Calculations on Mn3PtAs [P-4m2, #115] with r²SCAN yield a net magnetic moment of 0.00 μB per atom.
With r²SCAN, we obtain for CsZn4P3 [P4/mmm] (+1.2% uniaxial strain along [001]) a mean transverse strain of -0.191 %.
With HSE06@PBE, we obtain for rock-salt CsF [Fm-3m] (+1.6% uniaxial strain along [001]) a calculated smallest direct gap of 7.702 eV.
Calculations on WCuAl4 [P4/mmm] with r²SCAN+SOC yield a volume of 17.0 Å³ per atom.
Calculations on CrB-type YSi [Cmcm, #63] with PBEsol (remark: without LO-TO splitting) yield a highest zone-center phonon frequency of 349 cm⁻¹.
Calculations on L10 VIr (+0.5% biaxial strain in the (100) plane) with PBEsol yield a volume of 13.5 Å³ per atom. Experimentally, unstrained VIr (P4/mmm) has a volume of 13.79 Å³/atom (diffraction).
Calculations on HfTiCoNi [Amm2, #38] (on the lattice of HfZrCoNi) with r²SCAN yield a density of states within about 0.2 eV of the Fermi level of 0.920 states/eV per atom and a mean Fermi velocity of 2.517 10⁵ m/s.
With r²SCAN, we obtain for Cd2Zn3S4Se [I-4m2, #119] (on the lattice of Mg2Zn3S4Se) a static dielectric constant of 8.7.
With SCAN, we obtain for InGaNAs [R3m, #160] (remark: doubtful: it includes the strain energy of another functional's geometry) a formation energy of -0.01 eV per atom.
With r²SCAN, we obtain for MgSc2HfN4 [P2/m, #10] (+1% uniaxial strain along [100]) a volume of 11.3 Å³ per atom.
Calculations on LiAs3 [C2/m, #12] with sX-LDA yield a calculated band gap of 0.00 eV.
With PBEsol, we obtain for BeSe [P42/mnm] a volume of 17.8 Å³ per atom.